Simulation summary

crystal; space group; system; method; remark; result; experimental value
Zn5Te4S; I-4; -; r2SCAN+rVV10; -; "shear modulus 27 GPa; Young's modulus 70 GPa"; -
Mg2IrCu3; R-3m; -; DFT (r2SCAN); -; "density 8.26 g/cm³; energy above competing phases -18 meV/atom; cohesive energy 3.92 eV/atom; states at Fermi level 0.42 per eV per atom"; -
Mo2C; P-31m; -; DFT (r2SCAN); -; computed band gap 0.00 eV; Mo2C (phase not stated): band gap 0 eV (a metal, no gap)
SrPd5; P6/mmm; -; vdW-DF-cx; -; magnetic moment 0.00 μB/atom; -
TbFe2Al10; Cmcm; -; r2SCAN+DMFT at 600 K with a fixed double counting; -; resistivity's change with a tenth of the assumed scattering rate 84 %; -
WRh5; Cmmm; -; DFT (r2SCAN); -; formation energy -0.20 eV/atom; -
wolframite InTaO4; P2/c; -; TASK; -; computed excess of the least direct gap over the band gap in TASK 0.20 eV; -
Hf2CS MAX phase; P6_3/mmc; -; DFT (r2SCAN); -; formation energy -1.49 eV/atom; -
PrNiZn4; P-6m2; -; DFT (r2SCAN); -; bulk modulus 97 GPa; -
Cu2GaBS4; I-4; -; a thermal average over PBEsol's bands (fitted to HSE06's); -; electrons' conductivity mass on HSE06's bands 0.510 mₑ; -
Cu2ZnSiTeS3; Cm; -; DFT (r2SCAN); -; "lattice thermal conductivity along a at 300 K by the Boltzmann equation in r2SCAN 6.54 W/(m K); lattice thermal conductivity along b at 300 K by the Boltzmann equation in r2SCAN 5.10 W/(m K); lattice thermal conductivity along c at 300 K by the Boltzmann equation in r2SCAN 5.87 W/(m K); free path beyond which half of the heat is carried at 300 K by the Boltzmann equation in r2SCAN 138.2 nm; mean lattice thermal conductivity with one isotope of each element at 300 K by the Boltzmann equation in r2SCAN 5.77 W/(m K); share of the heat-carrying phonons' scattering that is by four-phonon collisions at 300 K by the Boltzmann equation in r2SCAN 12.2 %"; -
YGeTe4; Cmc2_1; -; r2SCAN+rVV10; -; formation energy -0.67 eV/atom; -
Ni2V4O9; Cc; -; r2SCAN+U with independent particles and r2SCAN+U's gap, at long wavelengths; -; "long-wave birefringence by independent particles 0.129; long-wave refractive index by independent particles 3.50"; -
Mn2AlC; P6_3/mmc; -; r2SCAN+DMFT at 600 K with a fixed double counting; -; "resistivity's change with a tenth of the assumed scattering rate 7 %; paramagnet's electronic thermal conductivity at 600 K by DMFT 7.5 W/(m K)"; -
SrTi2O5; Pmmn; -; DFT (r2SCAN); -; lattice thermal conductivity in its best direction at 300 K by the Boltzmann equation in r2SCAN 10.96 W/(m K); -
TaIr5; P4/mmm; -; r2SCAN+rVV10; -; bulk modulus 367 GPa; -
NdAl3(BO3)4; R32; -; r2SCANh; without LO-TO splitting; highest zone-center phonon 1384 cm-1; highest zone-centre phonon 1367 cm⁻¹ (powder, IR absorption in KBr)
Sc5S6; C2/m; (10-1) surface; DFT (r2SCAN); -; work function 3.19 eV; -
Ni3Sn4; C2/m; -; r2SCAN, from the Fermi surface; -; mean plasma frequency 4.84 eV; -
AgBiO2; P2_1/m; -; vdW-DF3-opt2; -; volume 17.9 Å³/atom; -
Ca2Ge7O16; P-4b2; -; r2SCANh; -; magnetic moment 0.00 μB/atom; -
Cu5Cr2O10; P-1; -; Boltzmann equation in r2SCAN+U; -; "share of the lattice thermal conductivity that is tunnelling between modes at 300 K by the Boltzmann equation in r2SCAN+U 14.32 %; mean width of the phonons, as a share of their frequency, at 300 K by the Boltzmann equation in r2SCAN+U 3.91 %"; -
Zn2PN3; Cmc2_1; -; DD-r2SCANH with spin-orbit coupling; -; excess of the least direct gap over the band gap by DD-r2SCANH 0.82 eV; -
RuSi2; Cmce; -; r2SCAN, on the structure from r2SCAN, of the electrons alone, at long wavelengths; -; "refractive index in r2SCAN 4.229; birefringence in r2SCAN 0.132"; -